| Compound | Space group | Case | Method | Remark | Result | observed |
|---|---|---|---|---|---|---|
| Bi2FeGaO6 | #7 | - | r2SCAN+U, for one domain at 0 K | - | unsigned longitudinal piezoelectric modulus d in the c direction 128.3 pC/N | - |
| potassium | #194 | - | r2SCAN | - | average volume per atom 77 Å3/atom | K (Im-3m): volume = 71.77 Å³/atom (66 K, diffraction) |
| C8H8BNF2 | #4 | - | G0W0 from r2SCAN | - | calculated direct–fundamental quasiparticle gap difference (G₀W₀, electron–hole interaction neglected) 0.07 eV | - |
| lithium magnesium germanate | #31 | - | r2SCAN | - | mass density 3.38 g/cm³; crystal binding energy relative to isolated atoms 4.87 eV/atom | - |
| BaZn2P2 | #164 | temperature: 300 | Boltzmann equation in PET-MAD, on a structure that the potential relaxed and DFT didn't | - | coherence fraction κC/κL at 300 K (MLIP, BTE) 1.51 %; relative contribution of four-phonon processes to the scattering of heat-carrying modes at 300 K, from the Boltzmann transport equation with a machine-learned potential 10.4 %; κ-weighted median phonon MFP (MLIP, BTE, 300 K) 40.9 nm; a-axis lattice thermal conductivity at 300 K (BTE, machine-learned potential) 6.75 W m-1 K-1; bb component of the lattice thermal conductivity tensor at 300 K (BTE with MLIP force constants) 6.75 W m-1 K-1; phonon thermal conductivity along the c axis at 300 K from the BTE with an ML potential 6.75 W m-1 K-1 | - |
| Pt6Sn2B | #225 | (2 1 0) surface | r2SCAN | perhaps lowered by a distortion | surface energy per unit area 0.7 J/m2 | - |
| BeRe2O8 | P-3m1 | - | optB86b-vdW | - | average volume per atom 14 Å3/atom | - |
| OsIr2Al2Ge5 | I4/mmm | - | r2SCAN | - | mass density 9.94 g/cm³; decomposition energy ΔEd (compound minus competing phases) 127 meV/atom; crystal binding energy relative to isolated atoms 5.19 eV/atom; electronic density of states at the Fermi level N(EF) 0.29 per eV per atom | - |
| La7Mg2N8 | #166 | - | r2SCAN | - | calculated bandgap 0.0 eV | - |
| Mg3GaN | Pm-3m | spin-orbit: if heavy | r2SCAN | - | phonon-limited resistivity at 300 K along the most conductive direction (r2SCAN, with any spin-orbit correction) 13.31 μΩ-cm; maximum-to-minimum directional resistivity ratio from r2SCAN with any spin-orbit coupling correction 1.00; r2SCAN Ziman electron-phonon resistivity at 77 K, SOC-corrected where applicable 1.64 μΩ-cm; relative increase in electron-phonon resistivity with temperature at 300 K in r²SCAN (spin-orbit correction included, if any) 0.395 % per K; r2SCAN Drude scattering time τ of electrons at 300 K, including any SOC correction 14.7 fs; bare plasma frequency from the r2SCAN functional, after any correction for spin-orbit effects 5.01 eV | - |
| L10-ordered MnGa | - | - | r2SCAN | - | mass density 7.31 g/cm³; decomposition energy ΔEd (compound minus competing phases) -52 meV/atom; crystal binding energy relative to isolated atoms 3.27 eV/atom; electronic density of states at the Fermi level N(EF) 0.33 per eV per atom | - |
| La2Cu2O5 | #62 | - | r2SCAN+U | - | calculated bandgap 1.5 eV | - |
| BiGaO3 | Pc | - | r2SCAN, of the electrons alone, at long wavelengths | - | birefringence 0.195; index of refraction (n) 2.245 | - |
| SrSiTeO6 | #149 | - | r2SCAN | - | clamped-ion permittivity ε∞ computed with the r2SCAN functional 3.12 | - |
| Nb2V3Ge | P63/mmc | - | r2SCAN | - | K0 192 GPa | - |
| Sr2Pb | Cmce | - | r2SCAN | - | net magnetic moment μ 0.0 μB per atom | - |
| Pt2SeS | P-4m2 | - | r2SCAN | - | phononic thermal conductivity κph parallel to the crystallographic a axis at 300 K from the BTE at the r2SCAN level 51.63 W m-1 K-1; phonon thermal conductivity along b at 300 K from r²SCAN Boltzmann transport calculations 51.63 W m-1 K-1; κph ∥ c (300 K, BTE, r2SCAN) 43.84 W m-1 K-1; Λ50 at 300 K (phonon BTE, r2SCAN) 222.7 nm; average LTC at 300 K excluding isotope scattering, from r2SCAN Boltzmann transport calculations 50.02 W m-1 K-1; proportion of heat-carrying phonon scattering due to four-phonon interactions in an r2SCAN BTE calculation at 300 K 8.8 % | - |
| Mo2O3N | #4 | - | r2SCAN | - | intermediate-to-maximum principal plasma frequency ratio 0.96; solar-weighted absorptance of a planar surface 65 %; visible light transmittance of a film 200 nm thick 1 %; plasmonic quality factor −ε1/ε2 at 555 nm 0.00; reflectance at 555 nm 31 %; reflectance contrast between polarisations at 555 nm 12 points | - |
| CaRuIr | #74 | (0 0 1) surface | r2SCAN | - | surface energy per unit area 1.7 J/m2 | - |
| Si2O | #194 | - | r2SCAN+D4 | - | net magnetic moment μ 0.0 μB per atom | - |
| SrY3Te4 | #139 | - | r2SCAN | - | reflectance contrast between polarisations at 555 nm 1 points | - |
| Y2Cu12MgO16 | #202 | - | r2SCAN+U | - | K0 166 GPa | - |
| Ra4Hg2SnBi | P4/mmm | - | r2SCAN with the coupling to phonons | - | r2SCAN Sommerfeld coefficient 18.07 mJ/(mol K²) | - |
| CdGa4ON4 | #160 | - | DD-r2SCANH with spin-orbit coupling | - | calculated bandgap 2.6 eV | - |
| BaSr3Zn4Sn19 | R3m | - | r2SCAN+rVV10 | - | shear modulus 19 GPa; Young's modulus 50 GPa | - |
| zinc-blende cobalt(II) selenide | - | - | r2SCAN | - | shear modulus 28 GPa; Young's modulus 72 GPa | - |
| LiInTi2O6 | #26 | - | r2SCAN | - | formation energy -2.8 eV/atom | - |
| V2ReH | #119 | - | r2SCAN | - | bulk resistivity at room temperature 10 μΩ-cm | - |
| strontium bromate | #4 | - | r2SCAN | - | average volume per atom 17 Å3/atom | - |
| Ga5Si2As5 | #114 | - | r2SCANh | - | calculated smallest valence-to-conduction band separation at the same k-point 1.82 eV; bandgap calculated with spin–orbit coupling (SOC) 1.58 eV; mass density 4.69 g/cm³; decomposition energy ΔEd (compound minus competing phases) 110 meV/atom | - |
| PbF2 | Fm-3m | (331) surface | r2SCAN+rVV10 | - | surface energy per unit area 0.4 J/m2 | - |
| AgBi8Cu7O8Se2S6 | #25 | - | r2SCAN+rVV10 with the gap of HSE06, with independent particles | - | optical constant k of the film at 248 nm 1.59; film refractive index at 248 nm 2.77 | - |